Simulation summary

[GGA-PBEsol] LaIr2SnGe [P4/nmm], Al substituting for Ge, 1 in 8: D(E) averaged from about 0.4 eV below to about 0.4 eV above EF = 0.599 states/eV per atom
[HSEsol] Rb2Ag2SeTe [P-6m2, hexagonal], copper atom occupying a silver lattice site (next to 3 Te), sublattice concentration 1/8: computed maximum bandgap in the neighbourhood of the Fermi energy = 0.699 eV, computed electronic gap between occupied and empty levels = 0.699 eV
[GGA-PBEsol] CaCd2TeO6 [R3, rhombohedral]: B0 = 124 GPa
[GGA-PBEsol] MgNiSi3 [C2/m, monoclinic], iron atom occupying a nickel lattice site, sublattice concentration 1/10: D(E) averaged from about 0.4 eV below to about 0.4 eV above EF = 0.280 states/eV per atom
[GGA-PBEsol] BaCuAs(110) surface [I41md, tetragonal], 6.2 Å slab: VBM depth below vacuum = 3.1 eV
[r2SCAN+SOC] Sr3MgP [Pm-3m, cubic], antimony atom occupying a phosphorus lattice site, sublattice concentration 1/8: substitution energy = 1.1 eV
[r2SCAN+SOC] Ti6PdBi [Pm-3], Ge substituting for Bi, 1 in 4: D(E) averaged from about 0.4 eV below to about 0.4 eV above EF = 1.039 states/eV per atom
[HSE06] Cs2MgI4(100) surface [I4/mmm, tetragonal], 11.6 Å slab: E_vac − E_CBM = 2.3 eV
[SevenNet-l3i5 (machine-learned potential)] ScHfTi2Sb2 [I4mm, tetragonal]: lowest ω_opt(Γ) (< 0 if imaginary) = 79.19 cm⁻¹
[r2SCAN+D4] In3AlAs3Sb [Pmm2, orthorhombic], neutral aluminum-on-antimony antisite defect, relative to the pure elements, supercell of 32 atoms: ΔEf = 2.6 eV
[r²SCAN] SrCoSi(100) surface [P4/nmm, tetragonal], 3.9 Å slab: D(E) averaged from about 0.2 eV below to about 0.2 eV above EF = 0.676 states/eV per atom
[BLYP] BaRu2As2, (101) film, about 8 Å thick (on the ordered crystal's own axes), with Sb for the outermost As: vacuum work function = 4.1 eV
[r2SCAN+D3(BJ)] CaSe2O5 [C2/c, monoclinic]: cell volume per atom = 15 Å3/atom [lab value: CaSe2O5 (Pbca): volume = 14.98 Å³/atom (diffraction)]
[HSE06] Ge3STe2 [P1], neutral Te vacancy (site 1 of 4), 48-atom cell, from the pure elements (remark: doubtful: it includes the strain energy of another functional's geometry): ΔEf = 1.0 eV
[MACE-MPA-0 (machine-learned potential)] Ti6C2O(001) surface [P42/mnm, tetragonal], 4.6 Å slab: specific surface energy = 2.8 J m⁻²
[r²SCAN] Fe3Ni2(001) surface [Pmna, orthorhombic], 11.3 Å slab: D(E) averaged from about 0.2 eV below to about 0.2 eV above EF = 0.686 states/eV per atom, spin polarization P close to the Fermi level = -61.74 %, max. atomic spin moment ms = 3.000 μB
[GGA-PBEsol] CoNi2 [C2/c]: formation energy per atom = 0.0 eV per atom
[GGA-PBEsol] Co2Ge, film, in (100) orientation,, ~7 Å thick, outermost Co replaced by Pt: vacuum work function = 4.9 eV
[HSE06] Ca2SnS3O [Pmc21] (remark: doubtful: the cell and its end members may not have kept one structure): Ca2SnO4–Ca2SnS4 mixing energy (Pbam endmembers as reference) = 185.4 meV per atom
[r²SCAN] Ni2SnSb [P-6m2]: D(E) averaged from about 0.2 eV below to about 0.2 eV above EF = 0.477 states/eV per atom, Fermi-surface average of vF = 6.772 10⁵ m/s
[GGA-PBEsol] Ag2Cu3In [Cm]: B0 = 121 GPa
[r2SCAN+rVV10] Ti2ZnAl3(10-10) surface [P63/mmc, hexagonal], 8.9 Å slab: specific surface energy = 1.9 J m⁻²
[BEEF-vdW] Nb3S4 [P63/m], N substituting for S (6-fold site), 1 in 16: D(E) averaged from about 0.4 eV below to about 0.4 eV above EF = 0.430 states/eV per atom
[MS1] TiNi4(110) surface [I4/m, tetragonal], 15.9 Å slab: vacuum work function = 4.3 eV
[LDA] SnGeSi4N8 [I-4, tetragonal], neutral germanium-on-silicon antisite defect, relative to the pure elements, supercell of 28 atoms (remark: doubtful: it includes the strain energy of another functional's geometry): ΔEf = 2.3 eV
[r2SCAN-L] infinite-layer CaCuO2, tin atom occupying a copper lattice site, x_Sn = 25%: D(E) averaged from about 0.4 eV below to about 0.4 eV above EF = 0.220 states/eV per atom
[GGA-PBEsol] stannite Cu2CdSnS4, silicon atom occupying a sulfur lattice site, sublattice concentration 1/16 (remark: doubtful: it includes the strain energy of another functional's geometry): substitution energy = 2.6 eV
[HSE06] Fe4Rh5Cu [P4/mmm, tetragonal] (remark: doubtful: it includes the strain energy of another functional's geometry): formation energy per atom = -0.5 eV per atom
[WC] CaWO4 [C2/c, monoclinic], antimony atom occupying a tungsten lattice site, sublattice concentration 1/4: net μ_spin per cell = 1 μB, max. atomic spin moment ms = 0.123 μB
[TM] Ta3Al, film, in (010) orientation,, thickness ≈ 10 Å, indices referred to the ordered cell, In substituted for the outermost Al: D(E) averaged from about 0.2 eV below to about 0.2 eV above EF = 0.956 states/eV per atom
[r²SCAN] RuCoAl2 [P4mm, tetragonal], gold atom occupying a cobalt lattice site (site 3 of 3), sublattice concentration 1/12: a-axis length = 2.934 Å, c-axis lattice parameter = 17.45 Å, mean distance between the dopant and its 8 nearest neighbours = 2.625 Å, ΔV/V (per-atom volumes) = 1.476 %
[r²SCAN] YAgSn(10-10) surface [P63mc, hexagonal], 8.1 Å slab: average nearest-neighbor distance = 2.905 Å, slab thickness between the outermost nuclei = 6.853 Å, shortest interatomic distance = 2.809 Å